Q: What does WC give for AlGa₂BAs₄(0 1 0) (Cm, #8) (9.6 Å thick layer)?
A: The ionisation energy is 5.02 eV.

Q: What does DFT (r2SCAN) give for Cd₂MgSe₂Te(11-20) (P3m1, #156) (8.7 Å thick layer)?
A: The ionisation energy is 5.89 eV.

Task: estimate the hybrid DFT (HSE06) result for PtLa₂N₂(0 0 1) (I4/mmm, #139) (12.6 Å thick layer).
Answer: ionisation energy 2.72 eV

Q: What does DFT (r2SCAN) give for TlNaO₂(1 0 1) (I4₁/amd, #141) (12.8 Å thick layer)?
A: The ionisation energy is 4.91 eV.

Task: estimate the HSE06+D3 result for a sheet of Y₂CI₂ (P-3m1, #164) (1 layer thick).
Answer: ionisation energy 5.62 eV

Q: What does hybrid DFT (HSE06) give for HgCu₂GeS₂Te₂(1 1 0) (Fmm2, #42) (11.6 Å thick layer)?
A: The ionisation energy is 5.77 eV.

Q: What does DFT-PBEsol give for SnZrO₄(0 1 0) (C2/c, #15) (10.6 Å thick layer)?
A: The ionisation energy is 7.76 eV.

Task: estimate the DFT (LDA) result for Ag₂MgGeSe₄(1 0 0) (I-4, #82) (14.8 Å thick layer).
Answer: ionisation energy 6.05 eV

Task: estimate the r2SCAN+rVV10 result for CdO(0001) (P6₃/mmc, #194) (4.7 Å thick layer).
Answer: ionisation energy 5.55 eV

Q: What does DFT (LDA) give for ZnO(1 1 0) (I4cm, #108) (13.5 Å thick layer)?
A: The ionisation energy is 6.24 eV.
As measured, ZnO (P63mc) has an ionisation energy of 8 eV (approximate).

Task: estimate the hybrid DFT (HSE06) result for the (010) surface of MgCdZn2Se4 (Cm) (10.3 Å film).
Answer: ionisation energy 6.39 eV

Task: estimate the DFT (LDA) result for the (11-20) surface of ZnSe (R3m) (8.0 Å film).
Answer: ionisation energy 5.85 eV
Experiment gives ZnSe (F-43m) an ionisation energy of 6.82 eV (vacuum-cleaved surface).

Task: estimate the DFT-PBEsol result for AuNaSe₂(1 0 0) (P2₁/c, #14) (13.6 Å thick layer).
Answer: ionisation energy 5.22 eV

Task: estimate the DFT-PBEsol result for Ca₂AsH(0 0 1) (P4/nmm, #129) (8.1 Å thick layer).
Answer: ionisation energy 3.09 eV

Q: What does PBEsol+U give for ZnBeTe₂(0 1 0) (Pna2₁, #33) (4.1 Å thick layer)?
A: The ionisation energy is 5.88 eV.

Q: What does DFT-PBEsol give for β-NaFeO2-type SnMgN₂(1 0 0) (14.8 Å thick layer)?
A: The ionisation energy is 4.78 eV.

Task: estimate the GAM result for ZrCdF₆(0 0 1) (Fm-3m, #225) (8.4 Å thick layer).
Answer: ionisation energy 9.85 eV

Q: What does GAM give for a sheet of ordered InTe₀.₇₅S₀.₂₅ (remark: doubtful)?
A: The ionisation energy is 5.58 eV.

Q: What does vdW-DF-C09 give for a sheet of CaOCl (C2/m, #12) (1 layer thick)?
A: The ionisation energy is 7.41 eV.

Q: What does hybrid DFT (HSE06) give for ordered Zr₀.₅Ti₀.₅O₂(1 1 0) (I4₁md, #109) (4.7 Å thick layer)?
A: The ionisation energy is 8.79 eV.

Task: estimate the DFT (LDA) result for CaKRbH₄(1 0 0) (I4mm, #107) (11.0 Å thick layer).
Answer: ionisation energy 4.08 eV

Q: What does hybrid DFT (HSE06) give for a sheet of Ta₂FeS₆ (C2/m, #12) (1 layer thick)?
A: The ionisation energy is 6.01 eV.

Q: What does DFT-PBEsol give for a (100) film of Na2Tl3Br5 (about 13 Å thick (on the ordered crystal's own axes), with Ag for the outermost Tl)?
A: The ionisation energy is 6.58 eV.

Q: What does HISS give for CoCeC₂(0 1 0) (Cc, #9) (5.2 Å thick layer) (remark: doubtful: this k-mesh is coarse for a metal)?
A: The ionisation energy is 3.39 eV.

Q: What does r2SCAN+rVV10 give for a sheet of InAlCl6 (C2) (1 layer)?
A: The ionisation energy is 8.32 eV.

Task: estimate the HISS result for BiMgRb(1 0 0) (P4/nmm, #129) (12.4 Å thick layer).
Answer: ionisation energy 3.74 eV

Q: What does hybrid DFT (HSE06) give for a sheet of Sn2S3 (P21/m) (1 layer)?
A: The ionisation energy is 6.12 eV.
In experiments on Sn2S3 (Pnma), the ionisation energy is 4.66 eV (single crystal, XPS valence band edge and secondary electron cutoff).

Task: estimate the mTASK result for PaCl₄(1 1 0) (I4₁/amd, #141) (8.8 Å thick layer).
Answer: ionisation energy 5.56 eV

Q: What does optB88-vdW give for a (11-20) film of AlGa₄N₂P₃ (with a thickness of about 7 Å, orientation given in the ordered crystal's own axes)?
A: The ionisation energy is 5.57 eV.

Task: estimate the DFT-PBEsol result for ordered Hf₀.₅Zr₀.₅O₂(1 1 0) (I4₁/amd, #141) (5.3 Å thick layer).
Answer: ionisation energy 4.23 eV

Task: estimate the hybrid DFT (HSE06) result for Ga₂InAs₂Sb(0 1 0) (Cm, #8) (10.5 Å thick layer).
Answer: ionisation energy 5.18 eV

Task: estimate the PBEsol+D3(BJ) result for the (10-10) surface of Cs3ClBr2 (P-3m1) (8.7 Å film).
Answer: ionisation energy 4.64 eV